Simulation summary

When Sr$_2$AlTaO$_6$ [P4/mmm] is calculated with SevenNet-l3i5 (machine-learned potential), the mean atomic volume is 12.4 Å³/atom. When L12 PdNi$_3$ is calculated with EAM (force field), the modulus of rigidity (Hill average) is 62.60 GPa, the E$_{VRH}$ is 165.8 GPa, the C$_{11}$ is 204.1 GPa, the C$_{12}$ is 133.6 GPa, the C$_{44}$ is 91.95 GPa and the Poisson's ratio from the Hill-averaged bulk and shear moduli is 0.324. We ran PET-OMat-S (machine-learned potential) on ordered BeZnS$_{1.75}$Se$_{0.25}$ [P3m1] and found that its ΔH$_f$ is -0.86 eV/atom. When ordered Hf$_{1.5}$Ti$_{1.5}$C$_2$ [P3m1] (at 12 GPa) is calculated with r²SCAN, the mean atomic volume is 12.9 Å³/atom. When ilmenite-type MnGeO3 [R-3] is calculated with AM05, the total magnetic moment per atom is 0.00 μB/atom. When WSiC$_2$ [R3m] is calculated with LDA, the resistivity–mean free path product in the basal plane is 13.34 10⁻¹⁶ Ω m² and the product of resistivity and electron mean free path along the c direction is 23.99 10⁻¹⁶ Ω m². We ran LDA on Zr$_2$N$_2$O [I4/mmm] (at 1.5 GPa) and found that its frequency of the lowest Γ-point optical mode (negative values denote imaginary frequencies) is 144.2 cm-1. We ran SevenNet-l3i5 (machine-learned potential) on Y$_4$AlN$_5$ [R$\bar{3}$m] and found that its modulus of rigidity (Hill average) is 75.97 GPa, its E$_{VRH}$ is 197.9 GPa, its C$_{11}$ is 267.4 GPa, its C$_{12}$ is 138.6 GPa, its C$_{13}$ is 94.13 GPa and its C$_{33}$ is 313.3 GPa. We ran r2SCAN+D3(BJ) on cubic LaAlO3 [Pm-3m] (-3% uniaxial strain along [110]) and found that its mean atomic volume is 10.6 Å³/atom. In the lab, unstrained LaAlO3 (Pm-3m) shows a volume of 11.08 Å³/atom (diffraction). We ran PBEsol on Ag$_2$In$_2$Bi [Cm] (remark: doubtful) and found that its a-axis length is 9.883 Å. We ran PBEsol on a nanosheet of ordered W$_{0.5}$Mo$_{0.5}$Te$_2$ (in-plane strain: -2%, biaxial) and found that its hole effective mass m$_h$* harmonically averaged over directions is 0.601 m_0, its strain-induced change in total energy is 10.55 meV per atom and its mean in-plane stress (σ$_{xx}$ + σ$_{yy}$)/2 (negative in compression) is -2.441 N/m. When Fe$_3$Co$_2$Pd [P4/mmm] is calculated with RPBE, the calculated band gap is 0.00 eV.